1. BaSrZn<sub>4</sub>O<sub>6</sub> (C2/m, no. 12): MACE-MPA-0+D3(BJ) (machine-learned potential) E<sub>form</sub> -2.00 eV per atom
2. Hf<sub>6</sub>TeSe<sub>3</sub> (Amm2, no. 38): HSE06 hybrid DFT average DOS within approximately ±0.2 eV of the Fermi level 0.229 states/eV per atom
3. BaNi<sub>3</sub>Ag<sub>2</sub> (P6/mmm, no. 191): HSE06 hybrid DFT (remark: doubtful: a missing or small moment may come from starting with too little spin, or none) E<sub>form</sub> 0.18 eV per atom
4. inverse Heusler Mn2CoSi (F-43m): HSE06 hybrid DFT (remark: doubtful) minimum optical phonon frequency ω<sub>min</sub> at the Γ point (imaginary modes negative) 164.9 cm⁻¹
5. InAl<sub>2</sub>P<sub>3</sub> (I-4m2, no. 119), (001) biaxial strain, ε<sub>∥</sub> = +2%, ε<sub>⊥</sub> = 0: revTPSS computed band gap E<sub>g</sub> 1.65 eV
6. W<sub>3</sub>MoC<sub>2</sub>Si<sub>2</sub> (P3m1, no. 156): PET-OMat-S (machine-learned potential) minimum optical phonon frequency ω<sub>min</sub> at the Γ point (imaginary modes negative) 66.92 cm⁻¹
7. AgSO4 (P-1), -1.5% biaxial strain in the (010) plane: GGA-PBEsol atomic volume 13.8 Å³ per atom
8. B2 NiAl (Pm-3m, no. 221): HSE06 hybrid DFT computed band gap E<sub>g</sub> 0.00 eV; vs experiment: band gap 0 eV (CsCl structure, metallic, no gap)
9. RbNaLi2S2 (P4mm): GGA-PBEsol minimum optical phonon frequency ω<sub>min</sub> at the Γ point (imaginary modes negative) 88.04 cm⁻¹, directionally averaged lattice thermal conductivity κ<sub>L</sub> at 300 K 1.913 W/mK, basal-plane (⊥ c) lattice thermal conductivity at T = 300 K 2.371 W/mK, orientation-averaged phonon thermal conductivity at 300 K for isotopically pure material 1.927 W/mK, average ε<sub>∞</sub> 3.853, direction-averaged n(0) 1.963
10. SnPbSeTe (P63mc), on the lattice of SnCdSeTe: r2SCAN+rVV10 mean nearest-neighbor separation 2.838 angstrom, average distance from the Pb site to its 3 nearest neighbors 2.787 angstrom
11. CaPbF<sub>6</sub> (Fm-3m, no. 225): HISS computed lowest direct bandgap 7.108 eV
12. SrCa<sub>2</sub>O<sub>3</sub> (P-3m1, no. 164): r2SCAN meta-GGA (remark: without LO-TO splitting) highest optical phonon frequency at Γ 504 cm⁻¹
13. AgCuAsO4 (I-4): r2SCAN meta-GGA minimum optical phonon frequency ω<sub>min</sub> at the Γ point (imaginary modes negative) 77.76 cm⁻¹
14. InGa<sub>2</sub> (R-3m, no. 166): DFT-LDA E<sub>form</sub> 0.10 eV per atom
15. CsZnTlF4 (I4mm): r2SCAN meta-GGA atomic volume 18.2 Å³ per atom
16. BaZrN<sub>2</sub> (P4/nmm, no. 129): r2SCAN meta-GGA (remark: without LO-TO splitting) highest optical phonon frequency at Γ 713 cm⁻¹
17. Co<sub>2</sub>Ir<sub>2</sub>Ni (Cm, no. 8): HSE06 hybrid DFT average DOS within approximately ±0.4 eV of the Fermi level 0.411 states/eV per atom, spin polarization around the Fermi energy -11.04 %, largest single-site spin moment (m<sub>max</sub>) 2.317 μB, mixing energy relative to Ir<sub>4</sub>Ni and Co<sub>4</sub>Ni in the I4/m structure -54.71 meV per atom
18. MgZn<sub>4</sub>Se<sub>2</sub>Te<sub>3</sub> (I-4m2, no. 119): HSE06 hybrid DFT electron band mass 0.13 m₀
19. BaZnCuSi (R3m): GGA-PBEsol atomic volume 21.5 Å³ per atom
20. SrHgIn<sub>2</sub>Ge (I4mm, no. 107), -1.6% equibiaxial strain in (110): PET-MAD-S 1.6 (machine-learned potential) atomic volume 25.8 Å³ per atom
21. HfTiMnCo (P4mm, no. 99): r2SCAN meta-GGA atomic volume 14.1 Å³ per atom
22. stannite Cu<sub>2</sub>HgGeS<sub>4</sub>: MACE-MPA-0 (machine-learned potential) (remark: without LO-TO splitting) highest optical phonon frequency at Γ 326 cm⁻¹
23. SnS<sub>2</sub> (R-3m, no. 166), +4.5% strain along the [1-100] axis, no transverse cell relaxation: rVV10 (remark: without LO-TO splitting) highest optical phonon frequency at Γ 315 cm⁻¹; vs experiment: unstrained SnS2 (P-3m1): highest zone-centre phonon 339 cm⁻¹ (single crystal, room-temperature far-infrared reflectivity)
24. Pb<sub>4</sub>Ta<sub>2</sub>O<sub>9</sub> (P6<sub>3</sub>/m, no. 176): MACE-MPA-0 (machine-learned potential) C<sub>44</sub> 23.26 GPa, ν<sub>H</sub> 0.373, longitudinal sound speed in the polycrystalline material 3.712 km/s, v<sub>t</sub> (polycrystal) 1.672 km/s, Θ<sub>D</sub> (elastic) 218.6 K
25. Ta<sub>3</sub>Mn (P4/mmm, no. 123): HSE06 hybrid DFT E<sub>form</sub> 0.22 eV per atom
26. W<sub>2</sub>IrPt (Cmmm, no. 65): HSE06 hybrid DFT average DOS within approximately ±0.2 eV of the Fermi level 0.394 states/eV per atom, average v<sub>F</sub> 6.356 10⁵ m/s
27. wurtzite HgTe (P63mc): r2SCAN meta-GGA atomic volume 35.6 Å³ per atom; vs experiment: HgTe (F-43m): volume 33.85 Å³/atom (diffraction)
28. ZrPtS<sub>3</sub>Te (P3m1, no. 156), -0.5% equibiaxial strain in (0001): rVV10 (remark: without LO-TO splitting) highest optical phonon frequency at Γ 308 cm⁻¹
29. ThSi2-type YSi<sub>2</sub>, -1.5% equibiaxial strain in (110): r2SCAN+SOC average DOS within approximately ±0.2 eV of the Fermi level 0.412 states/eV per atom, strain energy per atom 4.596 meV per atom, average of the two in-plane principal stresses (tension taken as positive) -2.702 GPa
30. SeAs<sub>2</sub>O<sub>6</sub>F<sub>2</sub> (P-3, no. 147): HSE06+D3 theoretical density 3.791 g/cm³, mean nearest-neighbor separation 1.711 angstrom, a-axis length 5.117 angstrom, c 7.009 angstrom, As–neighbour distance averaged over the 4 closest atoms 1.683 angstrom
31. YAg<sub>2</sub>In<sub>4</sub> (P4/mmm, no. 123): HSE06 hybrid DFT E<sub>form</sub> -0.28 eV per atom
32. YAuP<sub>2</sub> (I-4m2, no. 119): WC average DOS within approximately ±0.2 eV of the Fermi level 0.398 states/eV per atom, average v<sub>F</sub> 4.389 10⁵ m/s